First-principles data

* CsSbAs [C2/m]: r2SCAN+rVV10 V/N 37.2 A^3/atom
* alpha-V2O5 [Pmmn]: r2SCAN+D4 V/N 12.5 A^3/atom [measured: volume = 12.80 Å³/atom (292 K, diffraction)]
* NaHf4TiCo5Sb4Te2 [P3m1]: DFT (r2SCAN) V/N 19.6 A^3/atom
* Be2TeS [I-42d]: DFT (r2SCAN) V/N 18.2 A^3/atom